First-principles data

Task: estimate the r²SCAN result for magnesium mercury zinc telluride (MgHgZnTe3) (Pmm2).
Answer: lowest optical phonon at the zone centre (negative if imaginary) 21.61 cm⁻¹, mean lattice thermal conductivity at 300 K 1.636 W/(m K) and mean lattice thermal conductivity at 300 K with a single isotope of each element 1.662 W/(m K)

Task: estimate the HSE06 result for LaZrZn2Sb2 (P-3m1).
Answer: lowest optical phonon at the zone centre (negative if imaginary) 75.37 cm⁻¹

Task: estimate the GFN1-xTB (tight binding) result for Al2In2P3As (R3m).
Answer: lowest optical phonon at the zone centre (negative if imaginary) 22.40 cm⁻¹

Task: estimate the r²SCAN result for CaIn2B2O7 (R32) (at 2 GPa).
Answer: lowest optical phonon at the zone centre (negative if imaginary) -99.37 cm⁻¹, mean electronic relative permittivity 2.721, long-wavelength refractive index (mean over directions) 1.650 and birefringence (extraordinary less ordinary index) -0.020

Task: estimate the PET-OMAD-S (machine-learned potential) result for Zn2CdSeTe2 (P2).
Answer: lowest optical phonon at the zone centre (negative if imaginary) 27.12 cm⁻¹

Task: estimate the MACE-MPA-0 (machine-learned potential) result for strontium gold antimonide (SrAuSb) (P-6m2).
Answer: lowest optical phonon at the zone centre (negative if imaginary) 27.61 cm⁻¹

Q: What does rVV10 give for SnS2 (stannic sulfide) (R-3m) (-0.8% biaxial strain in the (0001) plane)?
A: The lowest optical phonon at the zone centre (negative if imaginary) is 24.40 cm⁻¹.

Task: estimate the PET-OMat-S (machine-learned potential) result for ZnLuNO (P4/mmm).
Answer: lowest optical phonon at the zone centre (negative if imaginary) -106.2 cm⁻¹

Q: What does HSE06 give for potassium indium sulfide (KInS) (Pnma)?
A: The lowest optical phonon at the zone centre (negative if imaginary) is -130.7 cm⁻¹.

In experiments on unstrained GeO2 (P42/mnm), the electronic permittivity is 4.1 (in the basal plane). In experiments on unstrained GeO2 (tetragonal, rutile, P42/mnm), the refractive index is 2.05.
Task: estimate the GGA-PBEsol result for rutile GeO2 (P42/mnm) (-1% uniaxial strain along [110]).
Answer: lowest optical phonon at the zone centre (negative if imaginary) 149.7 cm⁻¹, mean electronic relative permittivity 4.387 and long-wavelength refractive index (mean over directions) 2.095

Q: What does GGA-PBEsol give for RbKI2O6 (Pm)?
A: The lowest optical phonon at the zone centre (negative if imaginary) is -37.88 cm⁻¹.

Task: estimate the r²SCAN result for Na4AuIBrCl (P2/m) (+1.6% uniaxial strain along [001]).
Answer: lowest optical phonon at the zone centre (negative if imaginary) 37.34 cm⁻¹, mean electronic relative permittivity 3.454 and long-wavelength refractive index (mean over directions) 1.859

Task: estimate the PET-MAD-S 1.6 (machine-learned potential) result for In4NP2As (R3m) (at 4 GPa).
Answer: lowest optical phonon at the zone centre (negative if imaginary) 33.22 cm⁻¹

Task: estimate the GGA-PBEsol result for Sc2MgGeO6 (P-3m1) (-1.6% biaxial strain in the (0001) plane).
Answer: lowest optical phonon at the zone centre (negative if imaginary) 31.38 cm⁻¹

Q: What does r²SCAN give for magnesium mercury zinc telluride (Mg2Hg2ZnTe5) (R3m)?
A: The lowest optical phonon at the zone centre (negative if imaginary) is 16.68 cm⁻¹.

Q: What does GGA-PBEsol give for ordered Mg0.5Zn0.5O (P-4m2) (at 3 GPa)?
A: The lowest optical phonon at the zone centre (negative if imaginary) is 179.4 cm⁻¹, the mean lattice thermal conductivity at 300 K is 42.30 W/(m K), the lattice thermal conductivity across the c axis at 300 K is 46.31 W/(m K), the lattice thermal conductivity along the c axis at 300 K is 34.27 W/(m K) and the mean lattice thermal conductivity at 300 K with a single isotope of each element is 46.38 W/(m K).

Task: estimate the MACE-MPA-0 (machine-learned potential) result for GaIn5N5As (P3m1).
Answer: lowest optical phonon at the zone centre (negative if imaginary) 28.46 cm⁻¹

Task: estimate the LDA result for MgSnO2 (I4mm) (+0.5% biaxial strain in the (100) plane).
Answer: lowest optical phonon at the zone centre (negative if imaginary) 221.9 cm⁻¹

Task: estimate the LDA result for potassium sodium cadmium telluride (KNaCdTe2) (I-4m2).
Answer: lowest optical phonon at the zone centre (negative if imaginary) 64.63 cm⁻¹

Q: What does HSE06 give for Fe3NiCo2 intermetallic (Cmmm) (remark: doubtful: the cell isn't fully relaxed)?
A: The lowest optical phonon at the zone centre (negative if imaginary) is 119.5 cm⁻¹.

Task: estimate the r²SCAN result for barium aluminum bismuth oxide (Ba2AlBiO6) (Fm-3m) (remark: doubtful: two programs disagree under PBEsol).
Answer: lowest optical phonon at the zone centre (negative if imaginary) 94.28 cm⁻¹

Task: estimate the GGA-PBEsol result for iridium germanide (IrGe) (P4/nmm).
Answer: lowest optical phonon at the zone centre (negative if imaginary) 64.78 cm⁻¹

Task: estimate the GGA-PBEsol result for Lu2S (P4/nmm).
Answer: lowest optical phonon at the zone centre (negative if imaginary) 62.09 cm⁻¹, resistivity from phonons at 300 K (in the basal plane) 50.94 μΩ cm, resistivity from phonons at 300 K (along c) 60.06 μΩ cm, electron-phonon coupling constant λ 0.350 and electrons' mean free path at 300 K 4.808 nm

Task: estimate the r²SCAN result for lanthanum rhodium arsenide (LaRhAs) (I41md).
Answer: lowest optical phonon at the zone centre (negative if imaginary) 64.41 cm⁻¹

Q: What does GGA-PBEsol give for rhodium gallium sulfide (RhGaS) (Pmn21) (+2% uniaxial strain along [010], other dimensions held)?
A: The lowest optical phonon at the zone centre (negative if imaginary) is 81.78 cm⁻¹.

Q: What does rev-vdW-DF2 give for gold gallium sulfide (AuGaS2) (I-42d)?
A: The lowest optical phonon at the zone centre (negative if imaginary) is -46.05 cm⁻¹.

Q: What does GGA-PBEsol give for PdAu2In intermetallic (P4/mmm)?
A: The lowest optical phonon at the zone centre (negative if imaginary) is 76.79 cm⁻¹.

Task: estimate the HSE06 result for NbMo3 intermetallic (Immm).
Answer: lowest optical phonon at the zone centre (negative if imaginary) 183.4 cm⁻¹

Q: What does r²SCAN give for GaTlAg2SSe3 (P1)?
A: The lowest optical phonon at the zone centre (negative if imaginary) is 21.88 cm⁻¹.

Task: estimate the WC result for rubidium gold bromide (Rb2AuBr) (Cmcm) (on the lattice of Rb2AuCl).
Answer: lowest optical phonon at the zone centre (negative if imaginary) 18.67 cm⁻¹

Q: What does PET-MAD-S 1.6 (machine-learned potential) give for HgSiF6 (mercuric fluorosilicate) (R-3)?
A: The lowest optical phonon at the zone centre (negative if imaginary) is 104.4 cm⁻¹.

Task: estimate the HSE06 result for ZrNbNiSi3 (Amm2).
Answer: lowest optical phonon at the zone centre (negative if imaginary) 122.4 cm⁻¹